TbH2 (Fm-3m): calculated and measured properties

Volume: calculated: PBE 12.01 Å³/atom; r2SCAN 11.86 Å³/atom | lab: 12.03 Å³/atom (diffraction)
Density: calculated: PBE 7.41 g/cm³; r2SCAN 7.49 g/cm³ | lab: 7.4 g/cm³ (fluorite)
Formation energy: calculated: r2SCAN -0.804 eV/atom; PBE -0.687 eV/atom | lab: -50.9 kcal/mol, or -0.736 eV/atom (formation enthalpy, from dissociation pressures)